Computed values

- chalcopyrite CuBSe2: LDA a-axis lattice constant 5.197 Å, c lattice constant 9.604 Å, crystallographic density Dx 5.949 g cm⁻³, mean nearest-neighbour distance 2.136 Å, mean nearest-neighbour (NN) distance of boron for a coordination number of 4 2.069 Å
- cubic TiSrO3, lanthanum substituting for strontium (La(Sr)), doped with 25% lanthanum: GGA-PBEsol a-axis lattice constant 3.900 Å, mean dopant–neighbour distance over the 12 closest atoms 2.722 Å, change in average atomic volume 0.310 %
- Ba2Sr2MoRuO8 (space group C2), Y substituting for Sr (site 1 of 2), 1 in 6: GGA-PBE a-axis lattice constant 5.592 Å, lattice parameter b 13.19 Å, c lattice constant 5.612 Å, mean dopant–neighbour distance over the 9 closest atoms 2.600 Å, change in average atomic volume -0.517 %
- Ta2InLiN4 (space group F222): GGA-PBEsol a-axis lattice constant 6.145 Å, lattice parameter b 6.146 Å, c lattice constant 8.903 Å, crystallographic density Dx 10.66 g cm⁻³, mean nearest-neighbour distance 2.173 Å, mean nearest-neighbour (NN) distance of tantalum for a coordination number of 6 2.182 Å
- GeCrTe3 (space group R-3): PBE+D3(BJ) a-axis lattice constant 6.820 Å, c lattice constant 19.73 Å, crystallographic density Dx 6.361 g cm⁻³, mean nearest-neighbour distance 2.590 Å, avg. interlayer spacing 6.577 Å [measured: a = 6.809, c = 20.444 Å (270 K, diffraction), density = 6.091 g/cm³ (trigonal, 293 K, calculated from X-ray cell)]
- InGa2Sb3 (space group P3m1): GGA-PBE a-axis lattice constant 4.486 Å, c lattice constant 11.01 Å
- AgO (space group P42/mmc): GGA-PBEsol a-axis lattice constant 3.227 Å, c lattice constant 5.477 Å, crystallographic density Dx 7.214 g cm⁻³, mean nearest-neighbour distance 2.116 Å, shortest nearest-neighbor distance 2.116 Å [measured: AgO (P21/c): density = 7.44 g/cm³ (298 K)]
- CuAu-ordered In0.5Ga0.5Sb (space group P-4m2): GGA-PBE a-axis lattice constant 4.544 Å, c lattice constant 6.435 Å